DFT results

1. ZnHOF (Cm): AFQMC atomisation energy per atom 3.687 eV per atom
2. PbSnO3 (R-3), on the lattice of CdSnO3: r²SCAN lowest zone-center optical phonon frequency (negative if imaginary) 103.8 1/cm
3. BaC₂IrRh (I4̄m2, no. 119), using the BaIrRhB₂ cell parameters: HSE06 calculated energy band gap 0.00 eV
4. ZnO (P42/mnm), +2.4% uniaxial strain along [001], other dimensions held: PBEsol E_strained − E_unstrained 3.961 meV atom⁻¹, σ_uniaxial (tensile > 0) 5.456 GPa
5. Au₂BaP₂ (P2₁/m, no. 11): r²SCAN ΔHf -0.55 eV per atom
6. Ag₂S₃Si (Cc, no. 9), uniaxially strained by -1% along [010]: r2SCAN+D3(BJ)-ATM average high-frequency dielectric constant 6.247, directionally averaged long-wavelength refractive index 2.499
7. AgK₃O₂ (Ibam, no. 72): r²SCAN average volume per atom 20.3 Å3/atom; vs experimental value: AgK3O2 (P212121): volume 21.24 Å³/atom (diffraction)
8. CaCu₂S₃SeSi (Cm, no. 8): r²SCAN avg. NN distance at the Ca site (4 neighbors) 2.787 Å
9. AgRh₂Zr (P4/mmm, no. 123): PBEsol mean density of states in a window of roughly ±0.2 eV centred on EF 0.899 states/eV per atom, ⟨vF⟩ 2.958 10⁵ m/s, G_VRH 89.30 GPa, VRH-averaged elastic modulus E 233.1 GPa, stiffness matrix element C11 283.6 GPa, stiffness matrix element C12 140.2 GPa
10. double perovskite Ba₂NbO₆Sc: PBEsol (remark: without LO-TO splitting) maximum zone-center phonon frequency (no LO-TO splitting) 792 1/cm
11. Al₂Ga₂N₅Sc (R3m, no. 160), under biaxial strain of +1% in the (0001) plane, other dimensions fixed: r²SCAN E_strained − E_unstrained 3.265 meV atom⁻¹, mean biaxial stress (tension positive) 4.422 GPa
12. Br₄I₂InTlZn (C2, no. 5): PET-OMAD-S+D3(BJ) (machine-learned potential) ΔHf -0.94 eV per atom
13. MgZr3Ir2NiAl2 (Amm2): PBEsol lowest zone-center optical phonon frequency (negative if imaginary) 111.7 1/cm, dimensionless electron–phonon coupling λel-ph 0.508, electron mean free path at room temperature 3.362 nm
14. CsMgSb (P4/nmm, no. 129): PBEsol stiffness matrix element C13 11.54 GPa, stiffness matrix element C33 26.03 GPa, stiffness matrix element C44 8.24 GPa, Poisson's ratio (Hill) 0.236, longitudinal sound speed in the polycrystalline material 2.880 km/s, shear sound speed (polycrystalline) 1.694 km/s
15. MgS₂Zn (R3m, no. 160), biaxial ε∥ = -3%, (0001) plane: PBEsol+D3(BJ) calculated energy band gap 2.64 eV
16. Ba₂O₃Sr₂ (Cmm2, no. 35): vdW-DF-C09 shear sound speed (polycrystalline) 1.496 km/s, ΘD (elastic) 166.6 K